Computed values

Calculations on the (001) surface of Ca2PN3 (Cmce) (5.6 Å film) with PBEsol yield an IP of 4.22 eV.
Calculations on an orthorhombic AlGa3P3As(010) slab (Pmm2) (film 9.7 angstroms in thickness) with HSE06 yield an IP of 5.73 eV.
Calculations on a tetragonal tin selenide(110) slab (I4/m) (film 12.1 angstroms in thickness) with mBEEF yield an IP of 5.55 eV. When SnSe (orthorhombic (GeS-type, Pnma)) is measured, the ionisation energy is 4.92 eV ((100) face, XPS secondary cut-off).
With r²SCAN+D3(BJ), we obtain for an orthorhombic GaIn2P2Sb(010) slab (Imm2) (film 18.8 angstroms in thickness) an IP of 4.76 eV.
Calculations on a 2D slab of trigonal hafnium molybdate (P-3m1) (layer number N = 1) with HSE06 yield an IP of 10.00 eV.
Calculations on a rhombohedral Ag2CaLi2P2(11-20) slab (R-3m) (film 10.6 angstroms in thickness) with PBEsol yield an IP of 4.21 eV.
With PBEsol+U, we obtain for a tetragonal PrTeCl(100) slab (P4/nmm) (film 4.4 angstroms in thickness) an IP of 5.70 eV.
Calculations on a (001)-cut slab of PbF3 (thickness of about 9 Å, with substitution of the outermost F by Cl) with LDA yield an IP of 8.06 eV.
With HSE06, we obtain for a tetragonal Zn2CdMg2Se5(100) slab (I-4m2) (film 8.2 angstroms in thickness) an IP of 6.38 eV.
With HSEsol, we obtain for the (010) surface of FeAsTe (P21/c) (6.0 Å film) an IP of 5.74 eV.
Calculations on a tetragonal Al2In3Sb5(100) slab (I-4m2) (film 9.0 angstroms in thickness) with rMS-RPBEl yield an IP of 4.57 eV.
Calculations on a tetragonal Ti2CaSrO6(100) slab (I-42m) (film 10.8 angstroms in thickness) with HSE06 yield an IP of 7.24 eV.
Calculations on a tetragonal Zr2N2O(101) slab (I4/mmm) (film 11.3 angstroms in thickness) with HISS yield an IP of 5.88 eV.
With r²SCAN, we obtain for an orthorhombic cobalt phosphosulfide(110) slab (Pmn2_1) (film 13.3 angstroms in thickness) an IP of 5.09 eV.
Calculations on a tetragonal VRb2F2Br4(100) slab (I4/mmm) (film 11.2 angstroms in thickness) with HSE06 (remark: doubtful: the step to a band edge, which was taken from another method's bands, may not hold here) yield an IP of 6.96 eV.
With SCAN, we obtain for a tetragonal SnCdK2S4(100) slab (I-42m) (film 15.4 angstroms in thickness) an IP of 6.34 eV.
With HSE06, we obtain for a monoclinic TiK2Br4I2(001) slab (C2/m) (film 12.5 angstroms in thickness) an IP of 6.69 eV.
Calculations on an orthorhombic La5PAs4(010) slab (Immm) (film 6.1 angstroms in thickness) with vdW-DF3-opt1 yield an IP of 3.78 eV.
With sX-LDA, we obtain for an orthorhombic InGaAs2(110) slab (Pmc2_1) (film 10.7 angstroms in thickness) an IP of 5.38 eV.
With PBEsol, we obtain for a neutral O vacancy (next to 1 U) in a sheet of UB2O6 (27-atom cell) (remark: doubtful) an IP of 5.31 eV.
With PBEsol, we obtain for a 2D slab of silicon disulfide an IP of 6.39 eV.
With PBEsol+D3(BJ), we obtain for a sheet of Bi2S2Se an IP of 6.40 eV.
With TASK, we obtain for a cubic lead polonide(001) slab (Fm-3m) (film 13.1 angstroms in thickness) an IP of 4.52 eV.
Calculations on a 2D slab of Ni2SeS3 with r²SCAN yield an IP of 5.70 eV.
With HSE03+SOC, we obtain for a monoclinic HgLi2HF6(100) slab (C2/m) (film 11.2 angstroms in thickness) an IP of 8.10 eV.
Calculations on the (100) surface of SrTe2 (I4/mcm) (6.9 Å film) with WC yield an IP of 5.16 eV.
With HSE12, we obtain for an orthorhombic Al5NP3As(010) slab (Imm2) (film 7.5 angstroms in thickness) an IP of 5.84 eV.
With WC, we obtain for an orthorhombic AlGaN2(010) slab (Pna2_1) (film 9.4 angstroms in thickness) an IP of 5.88 eV.
Calculations on a (010)-cut slab of lead(IV) sulfide (thickness of about 10 Å, with substitution of the outermost Pb by Sn) with r²SCAN yield an IP of 4.58 eV.
Calculations on a hexagonal V2SiN2S2(11-20) slab (P-6m2) (film 6.0 angstroms in thickness) with LDA yield an IP of 5.70 eV.
With HISS, we obtain for a hexagonal NaGeP(11-20) slab (P6_3mc) (film 7.2 angstroms in thickness) an IP of 4.16 eV.
With PBEsol, we obtain for a monoclinic disodium cyanamide(100) slab (C2/m) (film 9.5 angstroms in thickness) an IP of 4.17 eV.